Computed values

formula; space group; case; measured; method; remark; calculated band gap [eV]
B2 AlPt; Pm-3m; -; AlPt (P213): band gap 0 eV (a metal, no gap); revPBE; -; 0.0
strontium calcium oxide SrCa3O4; Pm-3m, no. 221; -; -; HSE06@PBE; -; 5.3
L12 Zr3Al; -; at p = 8 GPa; Zr3Al (Pm-3m) at ambient pressure: band gap 0 eV (a metal, no gap); PBE+SOC; -; 0.0
rock-salt strontia; Fm-3m, no. 225; -2% isotropic strain within the (001) plane; unstrained SrO (NaCl type, Fm-3m): band gap 6.0 eV (approximate); DFT-PBEsol; -; 3.1
hexagonal H2CdO2; -; (0001)-plane biaxial strain: -2.4%, cell clamped out of plane; H2CdO2 (P-3m1): band gap 4.45 eV (nanostructure, 40 nm, optical absorption); DFT (LDA); -; 1.7
brucite (MgH2O2); -; uniaxial [11-20] strain of -0.5%; -; DFT-HSE06; -; 6.4
lonsdaleite silicon; -; -; band gap 1.2 eV (4-layer polytype, optical transmission); HSE06@PBE; -; 1.0
Ca2ZnN2; I4/mmm; -; optical gap 1.6 eV (roughly, an indirect gap, at 300 K, by diffuse reflectance, on a polycrystal); PBE+D3(BJ); -; 0.7
zinc-blende beryllium selenide; -; +1.5% axial strain along [111] at fixed cross-section; unstrained BeSe (F-43m): band gap 4.2 eV; HSE06@PBE; -; 3.4
rock-salt SrSe; Fm-3m; -; band gap 3.81 eV (single crystal, optical spectra); HSE06@PBE; -; 3.1
SiSn; P-6m2, no. 187; -0.8% isotropic strain within the (0001) plane; -; DFT (LDA); doubtful: the gap is so narrow that the bands may be crossed or inverted; 0.1
Zn2SSe; P3m1, no. 156; +0.8% isotropic strain within the (0001) plane; -; HSE06@PBE; -; 2.6
Hf; P6/mmm; -; Hf (hcp, P63/mmc): band gap 0 eV (a metal, no gap); AM05; -; 0.0
intermetallic Ir3Cu; P-6m2, no. 187; -; -; DFT-r2SCAN; -; 0.0
PdAsS; P2_13, no. 198; same cell size and shape as NiAsS; -; DFT-HSE06; -; 0.0
scandium aluminum nitride ScAlN2; R3m, no. 160; uniaxial [1-100] strain of -0.8%; -; DFT-PBEsol; -; 2.9
intermetallic LiIrIn2; Fm-3m, no. 225; -; -; rev-vdW-DF2; -; 0.0
Nb2MoCN2; P-6m2, no. 187; -; -; DFT-r2SCAN; -; 0.0
intermetallic IrAl2; P4/mmm, no. 123; -; -; DFT-r2SCAN; -; 0.0
magnesium copper sulfide MgCu2S2; I4/mmm, no. 139; -; -; DFT-r2SCAN; -; 0.4
2H-CuYO2; -; -; CuYO2 (phase not stated): optical gap 3.5 eV; DFT-HSE06; -; 4.0
indium gallium nitride In2GaN3; P-3m1, no. 164; -; -; GW (G₀W₀@PBE); -; 1.0
intermetallic AgAl; P-3m1, no. 164; -; -; DFT (LDA); -; 0.0
magnesium zinc oxide MgZnO2; P-6m2, no. 187; (0001)-plane biaxial strain: -3%, cell clamped out of plane; MgZnO2 (alloy, P63mc): band gap 4.5 eV (film); optB88-vdW; -; 1.6
Ruddlesden-Popper barium orthostannate; I4/mmm, no. 139; -; -; HSE06@PBE; -; 4.3
AgPN2; I-42d; -; -; DFT-PBE; -; 1.9
delta-HAlO2; Pmn2_1, no. 31; (001)-plane biaxial strain: +3%, cell clamped out of plane; -; GW (G₀W₀@PBE); -; 8.0
diruthenium phosphide; Fm-3m, no. 225; -; -; DFT-PBEsol; -; 0.0
indium gallium nitride In3GaN4; P-4m2, no. 115; -; -; HSEsol; -; 0.9
SrMg2As2; P-3m1; -; -; HSE06@PBE; -; 2.0
scandium gallium nitride ScGaN2; P3m1, no. 156; same cell size and shape as ScInN2; -; DFT-PBEsol; -; 1.4
2H-zinc sulphide; -; at p = 10 GPa; ZnS (2H, P63mc) at ambient pressure: band gap 3.91 eV (2 K, gap at Gamma); mBJ; -; 4.3